1. lanthanum nickel germanide (LaNi$_6$Ge$_4$) [P-6m2, no. 187], germanium-site indium (9-fold site), 1 in 12: r2SCAN+SOC (remark: doubtful: it includes the strain energy of another functional's geometry) substitutional energy 1.01 eV
2. intermetallic Sc$_4$RhGa$_3$(110) [P4/mmm, no. 123], 11.6 Å film: DFT-HSE06 (remark: doubtful) mean density of states in a window of roughly ±0.2 eV centred on E$_F$ 0.470 states/eV per atom
3. beryllium cadmium mercury telluride (BeCd$_2$HgTe$_4$) [I-42m, no. 121]: MS2 V/N 30.8 Å3/atom
4. tungsten titanium oxide (WTiO$_4$) [I4$_1$md, no. 109], (110) surface plane, 7.1 Å film: HSE12 valence band maximum below the vacuum level 4.73 eV
5. yttrium iridium platinum silicide (Y$_2$Ir$_3$PtSi$_4$) [P-4m2, no. 115], neutral iridium-site vacancy (4-fold site), 30-atom cell: DFT-PBEsol mean density of states in a window of roughly ±0.4 eV centred on E$_F$ 0.472 states/eV per atom
6. cesium titanium phosphide (Cs$_2$TiP$_2$) [Ibam, no. 72], titanium-site niobium, 1 in 6: DFT-PBEsol M$_{tot}$ per cell 1 Bohr magnetons, largest single-site spin moment (m$_{max}$) 0.230 Bohr magnetons
7. strontium iridium cobalt silicide (SrIrCoSi$_2$) [I-4m2, no. 119]: DFT-r2SCAN mean density of states in a window of roughly ±0.2 eV centred on E$_F$ 0.288 states/eV per atom
8. MoIr2Co [Amm2], neutral Co vacancy, 32-atom cell, from the pure elements: DFT-r2SCAN (remark: doubtful) defect formation enthalpy ΔH$_f$ 1.96 eV
9. intermetallic PdSn$_4$ [P4/nbm, no. 125]: DFT-PBEsol V/N 23.5 Å3/atom; vs lab value: PdSn4 (Aea2): volume = 23.55 Å³/atom (diffraction)
10. B2 Mo5 P1 [I4/mcm, no. 140]: DFT-r2SCAN formation energy per atom -0.44 eV per atom
11. monoclinic Cu$_2$SiS$_3$, silicon-site molybdenum, 1 in 6: DFT (LDA) M$_{tot}$ per cell 2 Bohr magnetons, largest single-site spin moment (m$_{max}$) 1.468 Bohr magnetons
12. cobalt platinum boride (CoPtB$_2$) [C2/m, no. 12]: PET-OMat-S (machine-learned potential) θ$_D$ from elastic constants 306.1 K
13. Mg3RhCu2In3 [P-62m], (10-10) surface, 19.7 Å film: HISS computed bandgap energy 0.00 eV
14. barium strontium nickel hydride (BaSrNiH$_4$) [Cmcm, no. 63]: DFT-r2SCAN V/N 15.8 Å3/atom
15. ordered In$_{0.6}$Ga$_{0.4}$N [Imm2, no. 44], neutral antisite indium on the gallium sublattice, 30-atom cell: DFT-r2SCAN average outward breathing displacement of the defect's nearest neighbours 0.162 Å, maximum atomic displacement in the host lattice 0.169 Å
16. intermetallic SrAu$_3$Sn$_3$(001) [Pmmn, no. 59], 9.5 Å film: DFT-PBEsol workfunction 4.39 eV
17. TiIrZn2 [F-43m]: DFT-r2SCAN formation energy per atom -0.47 eV per atom
18. Pt2ZnGa2 [P-3m1], Ag substituting for Pt, 16.7% Ag: rVV10 mean density of states in a window of roughly ±0.4 eV centred on E$_F$ 0.304 states/eV per atom
19. LaCu4Ga [F-43m], Zn substituting for Cu, 1 in 16: DFT-PBEsol substitutional energy 0.19 eV
20. hafnium zirconium nitride (HfZr$_2$N) [Immm, no. 71]: DFT (LDA) computed bandgap energy 0.00 eV
21. intermetallic BaIr$_2$RhGa$_4$ [R-3m, no. 166], iridium-site nickel, 1 in 8: DFT-PBEsol mean density of states in a window of roughly ±0.4 eV centred on E$_F$ 0.427 states/eV per atom
22. Ti4PdS8 [F-43m]: N12 computed energy gap between occupied and unoccupied states 0.000 eV
23. RhSnTe [P21/c], (100) surface, 11.8 Å film: DFT-HSE06 computed lowest direct band-gap energy E$_{dir}$ 0.564 eV
24. intermetallic Ti$_2$NbCo$_6$Pt$_3$ [Pm, no. 6], platinum-site iron (next to 8 Co, 2 Nb and 2 Ti), 1 in 6: DFT-HSE06 (remark: doubtful: it includes the strain energy of another functional's geometry) substitutional energy -5.36 eV
25. Ge1 Sc1 Te1(100) [P4/nmm, no. 129], 5.7 Å film: AM05 (remark: doubtful: it includes the strain energy of another functional's geometry) surface energy per unit area 1.12 J m-2
26. As1 C1 Nb1 Ta1 [P-6m2, no. 187], arsenic-site bismuth (next to 6 Nb), 1 in 8: DFT-HSE06 mean density of states in a window of roughly ±0.4 eV centred on E$_F$ 0.290 states/eV per atom
27. S2 Se2 Sn1 Zr1 [Cm, no. 8], tin-site bismuth (5-fold site), 1 in 4: PET-OMat-S (machine-learned potential) substitutional energy 0.54 eV
28. lanthanum bismuth aluminum oxide (LaBiAl$_2$O$_6$) [Imm2, no. 44], bismuth-site silicon, 1 in 4: DFT-HSE06 a 5.352 Å, cell length b 7.409 Å, unit-cell parameter c 5.475 Å, change in cell volume per atom -0.698 %
29. zirconium lead antimonide (Zr$_5$Pb$_3$Sb) [P6$_3$/mcm, no. 193], neutral antisite lead on the zirconium sublattice (8-fold site), 36-atom cell: DFT-HSE06 mean density of states in a window of roughly ±0.4 eV centred on E$_F$ 0.443 states/eV per atom
30. Y8SiAs4S3 [R-3m], Sb substituting for As (site 1 of 2), 1 in 8: r2SCAN+D3(BJ) mean density of states in a window of roughly ±0.4 eV centred on E$_F$ 0.226 states/eV per atom
31. intermetallic ScAgZn$_2$(110) [F-43m, no. 216], 11.3 Å film: DFT-HSE06 workfunction 3.99 eV
32. intermetallic Ti$_2$VAu [P4/mmm, no. 123], gold-site cadmium, 1 in 8: DFT-PBEsol substitutional energy 1.12 eV